Computed values

When tetragonal TiTaRu$_{2}$ (P4/mmm, #123) (+2% uniaxial deformation along [001]) is calculated with r²SCAN, the density of states within about 0.2 eV of the Fermi energy is 0.746 states/eV per atom, the mean Fermi velocity ⟨v$_{F}$⟩ is 3.460 10⁵ m/s, the ΔE vs. the undeformed cell is 2.953 meV atom⁻¹ and the stress along the uniaxial loading direction (positive for tension) is 3.155 GPa.
We ran GGA-PBE on an ultrathin sheet of germanium monoselenide (biaxial in-plane strain ε = -3%) and found that its lowest zone-center optical phonon frequency (negative if imaginary) is 74.22 1/cm.
In experiments on unstrained SiC (3C, F-43m), the smallest direct gap is 5.8 eV (X5v-X1c critical point transition, assigned with band calculation, reflectivity). We ran GW (G0W0 from PBEsol) on 3C-silicon carbide (F-43m, #216) (+2% (001) biaxial strain) and found that its calculated lowest direct band-gap energy E$_{dir}$ is 5.478 eV.
When CdMnSe2 (C2/m) (+1% biaxial strain in the (010) plane, other dimensions held) is calculated with GGA-PBE, the total magnetic moment per atom is 0.0 μB per atom.
Experimentally, unstrained Si3N4 (amorphous) has a band gap of 5.0 eV (298 K). When beta-silicon nitride (P6$_{3}$/m, #176) (-1.2% (0001) biaxial strain) is calculated with GGA-PBEsol, the calculated band gap is 4.0 eV.
We ran GGA-PBEsol on rhombohedral Ga$_{2}$LuAlO$_{6}$ (R3, #146) and found that its CBM effective mass is 0.31 m0.
We ran GGA-PBEsol on TlGaSb2 (P-4m2) and found that its elastic constant C$_{44}$ is 25.33 GPa, its Poisson's ratio (Hill) is 0.298, its polycrystalline longitudinal sound velocity is 3.232 km/s, its transverse acoustic velocity v$_{T}$ in polycrystalline form is 1.732 km/s and its Debye temperature derived from elastic moduli is 180.6 K.
When rhombohedral ordered Hf$_{0.25}$Zr$_{0.75}$N (R-3m, #166) (-2.25% uniaxial deformation along [0001]) is calculated with r²SCAN, the density of states within about 0.2 eV of the Fermi energy is 0.290 states/eV per atom.
When ScTaO4 (P-4m2) is calculated with LDA (remark: doubtful), the CBM effective mass is 0.61 m0.
When trigonal PbCdS$_{2}$ (P3m1, #156) (under an applied pressure of 4 GPa) is calculated with GLLB-SC, the directional harmonic mean hole mass ⟨1/m$_{h}$*⟩⁻¹ is 0.678 m0.
We ran r²SCAN on Na2SnAs2 (Ibam) (remark: doubtful) and found that its directional harmonic mean hole mass ⟨1/m$_{h}$*⟩⁻¹ is 0.504 m0.
When hexagonal MgCo$_{6}$Sn$_{6}$ (P6/mmm, #191) is calculated with r²SCAN, the density of states within about 0.4 eV of the Fermi energy is 0.638 states/eV per atom.
When rhombohedral Pt$_{4}$Na$_{7}$Sb (R3, #146) is calculated with PET-MAD-S 1.6 (machine-learned potential), the enthalpy of formation is -0.1 eV atom⁻¹.
When NbO2 (I41/a) is measured, the volume is 11.68 Å³/atom (diffraction). We ran r²SCAN on tetragonal niobium dioxide (I4$_{1}$/amd, #141) and found that its atomic volume is 12 Å^3/atom.
When tetragonal Sr$_{2}$MnFeO$_{6}$ (P4/mmm, #123) (+0.8% (100) biaxial strain) is calculated with PW91, the atomic volume is 12 Å^3/atom.
When trigonal ordered Zr$_{0.5}$Ti$_{0.5}$S$_{2}$ (P-3m1, #164) ([0001]–[1-100] shear strain: +5.4%) is calculated with HSE06 (remark: doubtful: the step to a band edge, which was taken from another method's bands, may not hold here), the calculated lowest direct band-gap energy E$_{dir}$ is 1.023 eV.
When trigonal ordered Sn$_{0.4375}$Si$_{0.5625}$ (P3m1, #156) is calculated with r²SCAN, the calculated density is 4.284 g cm⁻³, the average nearest-neighbour interatomic distance is 2.526 angstrom, the a-axis length is 3.819 angstrom, the lattice parameter c is 33.25 angstrom and the Sn-site bond length averaged over the 4 nearest neighbours is 3.063 angstrom.
When an ultrathin sheet of ZrPtS$_{2}$Se$_{2}$ (uniaxially strained in-plane by +3%, normal to a shortest lattice vector) is calculated with revPBE (remark: doubtful), the valence band maximum below the vacuum level is 5.3 eV.
When double perovskite Ba$_{2}$NiMoO$_{6}$ (Fm-3m, #225) (under an applied pressure of 4.5 GPa) is calculated with LAK, the calculated band gap is 2.1 eV.
When rock-salt TiN (Fm-3m) (+3% uniaxial strain along [001]) is calculated with r²SCAN (remark: without LO-TO splitting), the highest Γ-point phonon frequency is 531 1/cm.
We ran PET-OMAD-S (machine-learned potential) on HfTi2Mo3N6 (P3m1) (+1.6% biaxial strain in the (0001) plane) and found that its ΔE vs. the undeformed cell is 7.151 meV atom⁻¹ and its average of the two in-plane principal stresses (tension taken as positive) is 6.907 GPa.
We ran GGA-PBEsol on L12 LaPd$_{3}$ (Pm-3m, #221) (-3% (001) biaxial strain) and found that its lowest zone-center optical phonon frequency (negative if imaginary) is 97.32 1/cm.
We ran GGA-PBEsol on trigonal ordered Sn$_{0.25}$Si$_{0.75}$ (P3m1, #156) (under an applied pressure of 3 GPa) and found that its density of states within about 0.4 eV of the Fermi energy is 0.179 states/eV per atom.
When L12 Fe$_{3}$Ga (Pm-3m, #221) is calculated with MS2, the total magnetic moment per atom is 1.7 μB per atom.
In experiments on Ba0.5Sr0.5TiO3 (alloy, Pm-3m), the smallest direct gap is 3.96 eV (film, optical transmittance). We ran GW (G0W0 from PBE) on tetragonal ordered Ba$_{0.5}$Sr$_{0.5}$TiO$_{3}$ (P4mm, #99) and found that its calculated lowest direct band-gap energy E$_{dir}$ is 3.832 eV.
We ran GGA-PBE on MgCdZn2Te4 (Cm) (+1.5% biaxial strain in the (001) plane) and found that its distance from Te to its farthest first-shell neighbor is 2.875 angstrom and its out-of-plane strain normal to (001) is -1.462 %.
When tetragonal ordered PbS$_{0.5}$Se$_{0.5}$ (P4/mmm, #123) (+3% strain along the [001] axis, no transverse cell relaxation) is calculated with WC, the lowest zone-center optical phonon frequency (negative if imaginary) is -50.47 1/cm.
When YN (Fm-3m) is measured, the smallest direct gap is 1.45 eV (powder, optical absorption edge). When rock-salt YN (Fm-3m) is calculated with HSE06, the calculated lowest direct band-gap energy E$_{dir}$ is 1.598 eV.
We ran GGA-PBE on orthorhombic ordered Ga$_{0.5}$Al$_{0.5}$P$_{0.75}$As$_{0.25}$ (Amm2, #38) (-2.4% uniaxial deformation along [010]) and found that its a-axis length is 3.939 angstrom, its b-axis lattice constant is 7.682 angstrom, its lattice parameter c is 11.23 angstrom, its calculated density is 3.530 g cm⁻³, its average nearest-neighbour interatomic distance is 2.378 angstrom and its shortest bond length from Al to its first coordination sphere is 2.357 angstrom.
We ran PET-OMat-S (machine-learned potential) on trigonal Y$_{2}$InN$_{3}$ (P-3m1, #164) (under an applied pressure of 10 GPa) and found that its atomic volume is 13 Å^3/atom.
When tetragonal Ba$_{2}$AlVSe$_{6}$ (P4/mmm, #123) is calculated with PW91, the density of states within about 0.2 eV of the Fermi energy is 0.736 states/eV per atom.
We ran HSE06 on orthorhombic ordered In$_{0.75}$Ga$_{0.25}$P$_{0.5}$As$_{0.5}$ (Pmm2, #25) and found that its calculated lowest direct band-gap energy E$_{dir}$ is 0.747 eV.